Calculated properties

PET-OMat-S (machine-learned potential) predicts that VHfN2 (P4/mmm) has a formation enthalpy of -1.38 eV per atom.
GGA-PBE gives tin dioxide (P6_222) a formation enthalpy of -1.23 eV per atom. In the lab, SnO2 (tetragonal, P42/mnm) shows a formation enthalpy of -577.6 kJ/mol, or -1.995 eV/atom (298.15 K).
GFN1-xTB (tight binding) predicts that zirconium disulfide (Pca2_1) has an atomic volume of 20.4 Å3/atom.
r²SCAN gives In5GaN6 (Amm2) a computed direct band gap of 0.482 eV.
RPBE predicts that MnP-type nickel germanide (shear strain of +4.5% between the [010] and [001] directions) has a computed energy gap of 0.00 eV.
r²SCAN gives Pb3TiZr2O9 (Cmmm) (remark: doubtful) an effective mass of electrons of 0.72 m_0.
PBE+U predicts that Fe2CuBa2O5 (Immm) has a total magnetic moment per atom of 0.00 μB per atom.
MACE-MPA-0 (machine-learned potential) gives CoIr (C2/m) a lowest optical-branch frequency at the BZ center (negative for an imaginary mode) of 100.8 cm^-1.
GGA-PBE predicts that WTi4C5 (R-3m) (-2.25% biaxial strain in the (0001) plane) has a mean density of states in a window of roughly ±0.2 eV centred on E_F of 0.208 states/eV per atom, an energy relative to the unstrained structure of 19.83 meV per atom and a ⟨σ_∥⟩ (tension positive) of -14.52 GPa.
GGA-PBE gives Al2SeS (P-6m2) (-2.25% biaxial strain in the (0001) plane, other dimensions held) a computed energy gap of 1.25 eV.
WC predicts that a sheet of NiTiO2Br2 has a total magnetic moment per atom of 0.33 μB per atom.
GGA-PBE predicts that Co2MoVSi2 (P-4m2) has a formation enthalpy of -0.37 eV per atom.
DFT-LDA gives Zr2S3Te (Pmn2_1) a mean density of states in a window of roughly ±0.4 eV centred on E_F of 0.392 states/eV per atom.
GGA-PBEsol predicts that ZrSiC2 (P3m1) ((0001) biaxial strain, ε_∥ = +1.6%, ε_⊥ = 0) has a hole conductivity effective mass (directional harmonic mean) of 1.151 m_0, an energy relative to the unstrained structure of 7.738 meV per atom and a ⟨σ_∥⟩ (tension positive) of 5.703 GPa.
r²SCAN gives rocksalt cesium chloride (at 4 GPa) a unit-cell edge length a of 6.606 angstrom, a ρ of 3.879 g/cc, a ⟨d_NN⟩ of 3.303 angstrom, a minimum first-shell distance around Cl of 3.303 angstrom, a longest Cl bond length in the first coordination shell of 3.303 angstrom and a volumetric change of -16.04 %. Experimentally, CsCl (halite type, Fm-3m) at ambient pressure has a density of 3.23 g/cm³ (high-temperature phase). Experimentally, CsCl (β (B1), Fm-3m) at ambient pressure has a = 7.1 Å (above 730 K).
PET-OMat-S (machine-learned potential) predicts that hcp silver has a lowest optical-branch frequency at the BZ center (negative for an imaginary mode) of 65.85 cm^-1.
SevenNet-l3i5 (machine-learned potential) gives Mo3Re7 (P3m1) an atomic volume of 15.5 Å3/atom.
HSE06@PBE gives CsLiPb2Cl6 (P4/mmm) (at 3 GPa) a computed energy gap of 2.79 eV.
SevenNet-0 (machine-learned potential) predicts that LiCsSO (P3m1) has an atomic volume of 26.7 Å3/atom.
GGA-PBEsol predicts that NiPtPdRu (Pmmm) has a ρ of 14.31 g/cc, a ⟨d_NN⟩ of 2.662 angstrom, a unit-cell edge length a of 3.763 angstrom, a b lattice parameter of 3.766 angstrom, a unit-cell parameter c of 3.777 angstrom and a mean distance d_avg of the 12 nearest atoms from the Pd site of 2.665 angstrom.
DFT-LDA gives Cs2AgInCl6 double perovskite (Fm-3m) (+4.5% biaxial strain in the (001) plane) a computed energy gap of 0.91 eV.
GGA-PBEsol gives a freestanding sheet of BiGa2SbSe3Te3 (remark: doubtful) a CBM depth below vacuum of 4.65 eV.
SevenNet-l3i5+D3(BJ) (machine-learned potential) gives AlIn6As4Sb3 (Imm2) ((001) biaxial strain, ε = -1%) an atomic volume of 30.1 Å3/atom.
GGA-PBE predicts that In4AuAg3N4I4 (C2) (uniaxial [010] strain of +1.2%) has an atomic volume of 25.3 Å3/atom.
rev-vdW-DF2 predicts that PdSeS (Pca2_1) ((001) biaxial strain, ε = -0.8%) has a longest Se bond length in the first coordination shell of 2.466 angstrom and an ε_⊥ (normal to the (001) plane) of 2.095 %.
HSE06@PBE gives low quartz (silica) a computed direct band gap of 7.987 eV. When SiO2 (P42/mnm) is measured, the optical gap is 8.75 eV (single crystal, 290 K, optical absorption threshold).
GGA-PBE gives inverse Heusler AlCoMn2 (remark: doubtful) a ρ of 6.902 g/cc, a ⟨d_NN⟩ of 2.482 angstrom, a unit-cell edge length a of 5.733 angstrom and a mean distance d_avg of the 8 nearest atoms from the Al site of 2.482 angstrom. When it is measured, a = 5.798 Å (polycrystal, powder X-ray diffraction).
GGA-PBE predicts that NiCoFe2 (P4/mmm) (uniaxial [100] strain of -0.75%) has a density of states at the Fermi level of 1.083 states/eV per atom, an average electron speed at the Fermi level of 3.086 10⁵ m/s, a spin polarization near the Fermi level of -40.96 % and a largest single-site spin moment (m_max) of 2.547 μ_B.
GGA-PBE predicts that NiCo2NbSi2 (Pmn2_1) has a mean density of states in a window of roughly ±0.4 eV centred on E_F of 0.758 states/eV per atom.
r²SCAN predicts that PbSi2Ge3 (I-4m2) has a formation enthalpy of 0.16 eV per atom.
PET-OMAD-S (machine-learned potential) gives Al6P5N (P31m) ((0001) biaxial strain, ε = +2.4%) an atomic volume of 19.0 Å3/atom.
GGA-PBEsol predicts that AlPt2 (P-3m1) (lattice parameters set to Ni2Al values) (remark: doubtful: a control may not isolate what it is meant to, or may not be quite as described) has a mean density of states in a window of roughly ±0.2 eV centred on E_F of 0.317 states/eV per atom.